First-principles data

Q: What does PBEsol give for Mg₄Se₉Ta₂ (P-3c1, No. 165)?
A: The cell volume per atom is 22.8 A^3/atom.

Q: What does MACE-MPA-0+D3(BJ) (machine-learned potential) give for LuO₈Ta₂Y (P2, No. 3)?
A: The cell volume per atom is 12.1 A^3/atom.

Task: estimate the PBEsol result for wolfram.
Answer: cell volume per atom 15.7 A^3/atom
Experiment gives it a volume of 15.85 Å³/atom (298 K, diffraction).

Task: estimate the r²SCAN result for HfN₂Zr (C2/m, No. 12).
Answer: cell volume per atom 11.8 A^3/atom

Q: What does PET-OMat-S (machine-learned potential) give for CNa₂SeZn₂ (P4mm, No. 99) (+3% uniaxial strain along [110])?
A: The cell volume per atom is 18.6 A^3/atom.

Task: estimate the PBEsol result for KLaTi2O6 (Amm2).
Answer: cell volume per atom 11.8 A^3/atom

Q: What does MACE-MPA-0 (machine-learned potential) give for Mo₅Nb₂Ti (Cm, No. 8) (-0.8% biaxial strain in the (001) plane)?
A: The cell volume per atom is 16.2 A^3/atom.

Q: What does r²SCAN give for L12 Pd3Sn (Pm-3m)?
A: The cell volume per atom is 16.1 A^3/atom.
In the lab, Pd3Sn (Pm-3m) shows a volume of 15.61 Å³/atom (diffraction).

Task: estimate the WC result for simple cubic elemental tin.
Answer: cell volume per atom 27.9 A^3/atom
In experiments on Sn (I41/amd), the volume is 27.06 Å³/atom (298 K, diffraction).

Task: estimate the AM05 result for antifluorite Rb2S (Fm-3m) (at 1.5 GPa).
Answer: cell volume per atom 36.5 A^3/atom
Measurements on Rb2S (Fm-3m) at ambient pressure find a volume of 37.31 Å³/atom (diffraction).

Task: estimate the MACE-MPA-0 (machine-learned potential) result for BaSrNb2O6 (Fm-3m) (-2.25% biaxial strain in the (001) plane).
Answer: cell volume per atom 13.5 A^3/atom

Task: estimate the PET-OMat-S (machine-learned potential) result for ZnHgSeTe (P3m1).
Answer: cell volume per atom 30.1 A^3/atom